First-principles data

## orthorhombic Bi2SiO5 in Cmc2_1
r2SCAN meta-GGA results
bulk modulus B_0: 75 GPa
experimental value: Bi2SiO5 (monoclinic ferroelectric, Cc): bulk modulus 69 GPa (300 K, high-pressure synchrotron powder XRD)

## chalcopyrite GaLiTe2 in I-42d
DD-RSH-CAM with spin-orbit coupling results
theoretical bandgap: 2.6 eV
experimental value: band gap 2.41 eV

## TlVO3 in Pbcm
a fit to the RPA's screening (on r2SCAN's bands) results
range-separation parameter of the model dielectric function: 1.28 Å⁻¹

## LiLa3Se4 in Pm-3m
DFT (PBEsol) results
bulk modulus B_0: 68 GPa